At the RPBE level, hcp Ag in P63/mmc shows a volume per atom of 19 A^3/atom. Experimentally, it has a volume of 17.81 Å³/atom (diffraction).

According to DFT (PBE), Ba₂MgF₆ in #164 has a hole effective mass mh* harmonically averaged over directions of 6.872 mₑ.